LDA run on ZrTi2Pt3Si3 [P3m1], +1% biaxial strain parallel to (0001) finished: calculated energy gap = 0.92 eV
PBEsol+D3(BJ) run on Cs2Li2SnO4 [C2/m] finished: calculated energy gap = 2.62 eV
HSEsol+SOC run on spinel Zn2SnO4 [Fd-3m] finished: calculated energy gap = 2.37 eV
HSE12 run on Ca2TaO4 [I4/mmm], at 2 GPa finished: calculated energy gap = 0.00 eV
HSE run on AgAlSe2 (silver aluminum selenide) [P-4m2] finished: calculated energy gap = 1.83 eV; vs expt.: AgAlSe2 (I-42d): band gap 2.7 eV (powder, diffuse reflectance)
SCAN0 run on KAg2Cl3 [Immm] finished: calculated energy gap = 3.70 eV
r²SCAN run on MoRh [P-6m2] finished: calculated energy gap = 0.00 eV; vs expt.: MoRh (phase not stated): band gap 0 eV (a metal, no gap)
r²SCAN run on Si4C3Ge [P-43m] finished: calculated energy gap = 0.00 eV
rVV10 run on Hf3SSe4Te [P3m1], +0.5% uniaxial strain along [11-20] finished: calculated energy gap = 0.00 eV
LAK run on ZrAuZn2 [P4/mmm] finished: calculated energy gap = 0.00 eV
HSE run on PdPtSb2 [P-3m1] finished: calculated energy gap = 0.00 eV
LDA run on Sc4ZrO4 [I4/m], at the lattice parameters of Sc4ZrN4 finished: calculated energy gap = 0.00 eV